Simulation summary

compound  space group  case  measured  method  remark  result
Zr5TaC4  P3m1  under 1.5 GPa  -  PW91  -  cell volume per atom 15.3 Å3/atom
GeSi9C2  Cm  -  -  r2SCAN  -  shortest C–neighbor distance in the first coordination shell 1.918 angstrom; longest C–X distance (X = first-shell neighbor) 2.076 angstrom
TeSe  P3221  +1.6% (0001) biaxial strain  unstrained Se0.5Te0.5 (alloy, P3121): optical gap = 0.75 eV (approximate, nominal composition, optical absorption)  GW (G0W0 from PBE)  -  theoretical lowest direct band-gap energy E_dir 0.574 eV
orthorhombic La2TiO5  -  +2% (001) biaxial strain  -  PBE  -  theoretical lowest direct band-gap energy E_dir 3.570 eV
EuZnAlP2  Cm  -  -  PBE  -  ρ 5.128 g/cm3; average nearest-neighbor distance 2.544 angstrom
CoBi2SnO6  R3  -  -  PBE  doubtful: it includes the strain energy of another functional's geometry  formation energy -1.20 eV atom⁻¹
FeNi2O3  P-3m1  +1.6% (10-10) biaxial strain  -  PBEsol  not the ground state; doubtful  density of states within about 0.2 eV of the Fermi energy 0.973 states/eV per atom; spin polarisation of the electronic states near the Fermi level -36.51 %
Li2HfN2  P-3m1  -  -  PBEsol  -  elastic constant C33 205.0 GPa; elastic constant C44 114.5 GPa; ν (Hill average) 0.161; longitudinal sound velocity v_l (polycrystalline) 6.455 km/s; v_t (polycrystal) 4.105 km/s; Debye temperature from elastic constants 629.0 K
CuNiWO4  Cmcm  -  -  r2SCAN  -  net magnetization 0.00 μB per atom
zincblende zinc telluride  -  -  band gap = 2.26 eV (298 K)  HSE06  -  theoretical lowest direct band-gap energy E_dir 1.976 eV
RbCuTiN2  P-4m2  +1.5% [100] uniaxial strain  -  PBE  -  hole conductivity effective mass (directional harmonic mean) 1.310 m₀
Ge6SSe3Te2  C2/m  under 1.5 GPa  -  PET-OMat-S (machine-learned potential)  -  cell volume per atom 23.2 Å3/atom
MoReS4  Cm  -  -  optB88-vdW  doubtful: it includes the strain energy of another functional's geometry  formation energy -0.77 eV atom⁻¹
Pt7Cu  Fm-3m  -  -  PBEsol  -  ν (Hill average) 0.353; longitudinal sound velocity v_l (polycrystalline) 4.410 km/s; v_t (polycrystal) 2.101 km/s; Debye temperature from elastic constants 287.7 K
Ni2GeSi  Pmn21  +2% biaxial strain in the (010) plane  -  PBEsol  -  density of states within about 0.2 eV of the Fermi energy 0.294 states/eV per atom; E(ε) − E(0) 7.654 meV per atom; half-trace of the in-plane stress tensor (compression negative) 4.592 GPa
hR3-calcium disilicide  -  +1.2% (0001) biaxial strain  -  PW91  -  density of states within about 0.2 eV of the Fermi energy 0.234 states/eV per atom; average Fermi velocity 4.044 10⁵ m/s
LiAuTe  P63/mmc  -  -  BLYP  doubtful: it relaxed to a cell whose proportions differ from the given one's by over 8%  cell volume per atom 27.0 Å3/atom
molybdenum ditelluride  -  freestanding sheet, biaxial strain ε_∥ = +3.6%  -  Stillinger-Weber (force field)  -  lowest zone-centre optic mode frequency (negative when imaginary) 117.2 cm^-1
cubic perovskite SRO  -  -  SrRuO3 (Pnma): net moment = 0.324 μB/atom (roughly, extrapolated to 0 K, by SQUID magnetometry, on a single crystal)  r2SCAN  -  net magnetization 0.41 μB per atom
Nb2S5  C2/m  -  -  r2SCAN  -  DOS(E_F) 0.010 states/eV per atom
In2GaAl3Sb6  Cm  -  -  PET-MAD-S 1.6 (machine-learned potential)  -  lowest zone-centre optic mode frequency (negative when imaginary) 38.13 cm^-1
MnAsP4  Pna21  -  -  PBE  -  cell length a 9.739 angstrom; lattice parameter b 5.579 angstrom; length of lattice vector c 7.034 angstrom
HfTiO4  Pc  +1.5% uniaxial strain along [001]  -  PBEsol  -  hole conductivity effective mass (directional harmonic mean) 1.122 m₀; E(ε) − E(0) 2.235 meV per atom; uniaxial stress σ (positive in tension) 4.791 GPa
Zn4S3Se  P3m1  -  -  r²SCAN+D3(BJ)-ATM  -  theoretical lowest direct band-gap energy E_dir 2.220 eV
ThAu  Cmcm  +3% (001) biaxial strain  -  LDA+SOC  -  density of states within about 0.2 eV of the Fermi energy 1.123 states/eV per atom
MgZn2S3  Pmn21  on the lattice of MgCd2S3  -  LAK  -  theoretical band gap 2.67 eV
body-centered cubic niobium  -  -  -  PBE+D3(BJ)-ATM+SOC  -  density of states within about 0.2 eV of the Fermi energy 1.494 states/eV per atom; average Fermi velocity 5.661 10⁵ m/s
InGaAsSb  R3m  -  -  revPBE  -  lowest zone-centre optic mode frequency (negative when imaginary) 43.23 cm^-1
CdSn5S6  Cmm2  -  -  PET-OMat-S (machine-learned potential)  doubtful: it includes the strain energy of another functional's geometry  formation energy -0.31 eV atom⁻¹
Sn3Si5Ge8  Cm  Cm order with 29% unlike pairs  -  HSE06  doubtful: it includes the strain energy of another functional's geometry  total energy minus that of the Cm configuration in which 50% of pairs are unlike 8.786 meV per atom
BaHfAl4  F-43m  +2% biaxial strain in the (111) plane, other dimensions held  -  PBE  -  average nearest-neighbor distance 2.992 angstrom; shortest Al–neighbor distance in the first coordination shell 2.828 angstrom; longest Al–X distance (X = first-shell neighbor) 2.907 angstrom
In2NCl  P3m1  -  -  HSE06  doubtful: the step to a band edge, which was taken from another method's bands, may not hold here  theoretical band gap 0.00 eV